compound; space group; system; observed; method; remark; highest phonon wavenumber at q = 0 (without LO–TO splitting) [1/cm]
monoclinic scandium gallium aluminum nitride Sc2GaAlN4; Cm, monoclinic; -; -; PET-OMAD-S+D3(BJ) (machine-learned potential); without LO-TO splitting; 700
Ti2MoPd; P4/mmm; -; -; MACE-MPA-0 (machine-learned potential); without LO-TO splitting; 263
MgSn2Bi2; R-3m; -; -; HSE06; without LO-TO splitting; 157
triclinic C5H9NO3S; P1, triclinic; at p = 4.5 GPa; C5H9NO3S (P1) at ambient pressure: highest zone-centre phonon 3390 cm⁻¹ (FTIR); rVV10; without LO-TO splitting; 3309
cubic iridium germanide IrGe; F-43m, cubic; -; -; MACE-MPA-0 (machine-learned potential); without LO-TO splitting; 241
rhombohedral C1 S14; R-3m, rhombohedral; at p = 6 GPa; -; r2SCAN+D3(BJ); without LO-TO splitting; 1555
monoclinic intermetallic FeCoPdNi; P2/m, monoclinic; -; -; EAM (force field); without LO-TO splitting; 286
orthorhombic intermetallic Ni2Cu7; Immm, orthorhombic; -; -; PBEsol; without LO-TO splitting; 274
trigonal ruthenium cobalt nickel germanide RuCo2NiGe2; P3m1, trigonal; -; -; LDA; without LO-TO splitting; 287
orthorhombic intermetallic FeCo4Pt6Rh; Pmm2, orthorhombic; -; -; SevenNet-l3i5 (machine-learned potential); without LO-TO splitting; 260
orthorhombic intermetallic Hf3Nb3Ir2; Pmm2, orthorhombic; -; -; PET-OMat-S (machine-learned potential); without LO-TO splitting; 291
SiH8; I-4m2; -; -; LDA; without LO-TO splitting; 4055
orthorhombic intermetallic MnFe2Ni2Ir7; Cmm2, orthorhombic; -; -; PET-OMat-S (machine-learned potential); without LO-TO splitting; 248
tetragonal intermetallic ZrPt5Ag2; I4/mmm, tetragonal; -; -; EAM (force field); without LO-TO splitting; 203
tetragonal Co2 Ga1 Ir2 Mg1 Ti2; P-4m2, tetragonal; -; -; PET-OMat-S (machine-learned potential); without LO-TO splitting; 366
cubic intermetallic Rh7Co; Fm-3m, cubic; -; -; PBEsol; "not the ground state; without LO-TO splitting"; 264
ScHfIrCo; F-43m; -; -; MACE-MPA-0 (machine-learned potential); without LO-TO splitting; 232
Rb2AgCoCl6; P-3m1; -; -; r2SCAN; without LO-TO splitting; 318
tetragonal intermetallic TiNi4Al5; P4/mmm, tetragonal; -; -; SevenNet-0 (machine-learned potential); without LO-TO splitting; 329
rhombohedral gold scandium oxide AuScO2; R-3m, rhombohedral; -; -; PBEsol; without LO-TO splitting; 663
rhombohedral yttrium nickel aluminum silicide YNiAl4Si2; R-3m, rhombohedral; -; -; PBEsol; without LO-TO splitting; 368
tetragonal intermetallic TiV3W8; P-4m2, tetragonal; -; -; PET-OMat-S (machine-learned potential); without LO-TO splitting; 304
cubic lithium niobium ruthenium germanide LiNbRuGe; F-43m, cubic; -; -; GAM; without LO-TO splitting; 504
rhombohedral intermetallic NbTiCo10; R-3, rhombohedral; -; -; SevenNet-l3i5 (machine-learned potential); without LO-TO splitting; 285
monoclinic strontium calcium zirconium oxide SrCaZr3O8; Cm, monoclinic; -; -; PBEsol; without LO-TO splitting; 635
monoclinic C24 Cl16 N2; P21/c, monoclinic; -; -; SevenNet-l3i5+D3(BJ) (machine-learned potential); without LO-TO splitting; 1541
hexagonal barium strontium oxide BaSrO2; P-6m2, hexagonal; uniaxial strain ∥ [11-20]: +2%; -; PBEsol; without LO-TO splitting; 446
monoclinic indium gallium aluminum oxide InGaAl2O6; Cm, monoclinic; -; -; SevenNet-0 (machine-learned potential); "doubtful: it relaxed to a cell whose proportions differ from the given one's by over 8%; without LO-TO splitting"; 785
tetragonal Cu3 Sc3 Se8 Si1; P-4, tetragonal; -; -; PET-MAD-S 1.6 (machine-learned potential); without LO-TO splitting; 410
hexagonal intermetallic Ta4Al23; P63/mmc, hexagonal; using the V4Al23 cell parameters; -; SevenNet-0 (machine-learned potential); without LO-TO splitting; 439
triclinic C12H14MnN4O14; P-1, triclinic; at p = 0.5 GPa; -; r2SCAN+rVV10; without LO-TO splitting; 3694
LiZr4TiGe4; P4/m; -; -; SevenNet-l3i5 (machine-learned potential); without LO-TO splitting; 309